crystal, space group, system, measured, theory, remark, result
AlIn2P2Sb, "Imm2, No. 44", -, -, DFT (PBEsol), -, softest optical mode frequency at q = 0 (negative if unstable) 48.85 cm⁻¹
wurtzite cadmium sulphide, "P6_3mc, No. 186", -1.6% biaxial strain in the (0001) plane, -, DFT (PBE), -, strain energy 4.340 meV atom⁻¹; average in-plane stress (tensile positive) -1.491 GPa
Pt3S2Se4, P-3m1, -, -, PBE+D3(BJ), -, formation energy from the elements -0.39 eV atom⁻¹
half-Heusler AuScSn, "F-43m, No. 216", "+3% uniaxial strain along [001], other dimensions held", -, DFT (PBE), -, average nearest-neighbor distance 2.848 Å; shortest Sn–neighbor distance in the first coordination shell 2.848 Å; distance from Sn to its farthest first-shell neighbor 2.848 Å
Ba2ZrGeO6, Amm2, -, -, DFT (PBEsol), -, crystal density 6.553 g cm⁻³; average nearest-neighbor distance 2.088 Å; lattice parameter a 7.831 Å; b lattice parameter 5.868 Å; unit-cell parameter c 5.894 Å; avg. NN distance at the Ba site (5 neighbors) 2.794 Å
B6As, R-3m, -, -, DFT (PBE), -, atomic volume 9.3 Å^3/atom
MoPt2W, "Pmm2, No. 25", -, -, r2SCAN+SOC, -, density of states N(E) averaged over approximately E_F ± 0.2 eV 0.626 states/eV per atom; avg. Fermi velocity v_F 3.917 10⁵ m/s
AlCa2O6Ta, "P4/mmm, No. 123", -, -, rSCAN, -, atomic volume 11.5 Å^3/atom
hexagonal GaInO3, -, -, "a = 3.31, c = 12.039 Å (diffraction)", DFT (PBEsol), -, crystal density 6.671 g cm⁻³; average nearest-neighbor distance 1.992 Å; lattice parameter a 3.329 Å; unit-cell parameter c 12.06 Å; avg. NN distance at the Ga site (5 neighbors) 1.938 Å
yttrium niobate (YNbO4), "Cmmm, No. 65", -, -, MACE-MPA-0 (machine-learned potential), -, shear modulus (VRH average) 68.54 GPa; Hill Young's modulus E_H 180.0 GPa
gamma-CuI, F-43m, "+2% biaxial strain in the (111) plane, other dimensions held", unstrained CuI (F-43m): electron mass 0.33 m_e (weighted average over directions), rSCAN, -, electron band mass 0.18 m₀
CdO7V2Zn, "C2, No. 5", -, -, DFT (PBEsol), -, atomic volume 12.9 Å^3/atom
Al2La3O9Ti, "Cmmm, No. 65", -, -, WC, doubtful: it includes the strain energy of another functional's geometry, formation energy from the elements -3.45 eV atom⁻¹
HfZrO4, P21/m, -2% biaxial strain in the (001) plane, -, DFT (PBEsol), -, distance from Hf to its farthest first-shell neighbor 2.084 Å; strain along the (001) plane normal 1.622 %
tungsten (W), "Im-3m, No. 229", -, "volume 15.85 Å³/atom (298 K, diffraction)", DFT (r2SCAN), -, atomic volume 15.7 Å^3/atom
zirconium dioxide (ZrO2), "P4_2/nmc, No. 137", at 8 GPa, -, rSCAN, -, electron band mass 0.79 m₀